First-principles data

Within HSE06, LiY2SbO6 [P21/c] is found to have a calculated Eg^dir of 6.23 eV. Within HSE06, K2SrO2 [Pbcn, No. 60] is found to have a calculated Eg^dir of 3.25 eV. Within HSE06, Be4GeSi2BC3N [R3m, No. 160] is found to have a calculated Eg^dir of 3.33 eV. ScSbO4 [P2/c, No. 13] was studied in HSE06, where its calculated Eg^dir equals 4.04 eV and its calculated E_gap with SO coupling equals 4.04 eV. Within HSE06, Hf2ZrO6 [P42/nmc] is found to have a calculated Eg^dir of 6.05 eV, a density of 9.05 g/cm³ and a ΔE vs. competing phases of 45 meV per atom. CsZnScS3 [Cmcm] was studied in HSE06, where its calculated Eg^dir equals 3.24 eV. W(N3)6 [P-3] was studied in HSE06, where its calculated Eg^dir equals 2.73 eV. Within HSE06, Ba3Sn2(BO3)3Br [C2221] is found to have a calculated Eg^dir of 3.59 eV. Ti12O23(O2) [Cm, No. 8] was studied in HSE06, where its calculated Eg^dir equals 3.91 eV. Within HSE06, Cu2CdSiS4 [Pmn21, No. 31] is found to have a calculated Eg^dir of 2.39 eV and a calculated E_gap with SO coupling of 2.38 eV. Measurements on Cu2CdSiS4 (Pmn21) find a band gap of 2.45 eV (orthorhombic) and a band gap of 2.45 eV (wurtz-stannite, 300 K, indirect). Within HSE06, LiVO2(OH)2 [C2, No. 5] is found to have a calculated Eg^dir of 5.52 eV. Within r2SCAN+U, Lu3TiO6 [Ia-3, No. 206] is found to have a calculated Eg^dir of 2.10 eV and a calculated E_gap with SO coupling of 2.07 eV. SrAg2GeS4 [I-42m, No. 121] was studied in HSE06, where its calculated Eg^dir equals 1.93 eV. Li3Mg2Be2Al3S10 [P21] was studied in HSE06, where its calculated Eg^dir equals 5.18 eV. Within HSE06, Ba2BiAlO6 [P-3m1, No. 164] is found to have a calculated Eg^dir of 2.22 eV and a calculated E_gap with SO coupling of 2.27 eV. Mg3Hf2Ta2N8 [C2/m, No. 12] was studied in HSE06, where its calculated Eg^dir equals 1.30 eV, its density equals 8.63 g/cm³ and its ΔE vs. competing phases equals 87 meV per atom. Be13C5N2 [Amm2, No. 38] was studied in HSE06, where its calculated Eg^dir equals 1.91 eV. Within HSE06, Hf2N2Te [P21/m, No. 11] is found to have a calculated Eg^dir of 2.32 eV. Within HSE06, AlNbBr8 [Cmcm, No. 63] is found to have a calculated Eg^dir of 2.47 eV and a calculated E_gap with SO coupling of 2.40 eV. Within HSE06, Y2MgTe4 [Pnma, No. 62] is found to have a calculated Eg^dir of 1.96 eV. Ba3AgCdS3F3 [C222, No. 21] was studied in HSEsol, where its calculated Eg^dir equals 3.05 eV, its density equals 5.44 g/cm³ and its ΔE vs. competing phases equals 19 meV per atom. Within HSE06, Ca3ZnO4 [P2/m, No. 10] is found to have a calculated Eg^dir of 4.36 eV. LiNbSeS [P63mc, No. 186] was studied in HSE06, where its calculated Eg^dir equals 1.85 eV and its calculated E_gap with SO coupling equals 1.05 eV. Within HSE06, AgBr [Cmcm] is found to have a calculated Eg^dir of 2.71 eV. Experimentally, AgBr (phase not stated) has a smallest direct gap of 4.44 eV (4.2 K, exciton peak plus binding energy, optical absorption). Within HSE06, Na2Si2O5 (sodium disilicate) [I-4, No. 82] is found to have a calculated Eg^dir of 5.49 eV. zinc-blende aluminum nitride was studied in HSE06, where its calculated Eg^dir equals 5.56 eV. Measurements on AlN (F-43m) find a smallest direct gap of 5.93 eV (film, spectroscopic ellipsometry). Within HSE06, CsBaSb [Pnma, No. 62] is found to have a calculated Eg^dir of 1.89 eV and a calculated E_gap with SO coupling of 1.84 eV. Within HSE06, NiSbAsO6 [P312, No. 149] is found to have a calculated Eg^dir of 4.53 eV, a density of 6.12 g/cm³ and a ΔE vs. competing phases of 70 meV per atom. Within HSE06, Mg2Cd5Zn2S9 [C2] is found to have a calculated Eg^dir of 2.84 eV and a calculated E_gap with SO coupling of 2.82 eV. BaAgScTe3 [Cmcm] was studied in HSE06, where its calculated Eg^dir equals 1.38 eV and its calculated E_gap with SO coupling equals 0.79 eV. Within PBEsol, RbNbO3 [Pm-3m] is found to have a calculated Eg^dir of 1.95 eV. Within HSE06, LiAgAlBS4 [I-4] is found to have a calculated Eg^dir of 3.92 eV.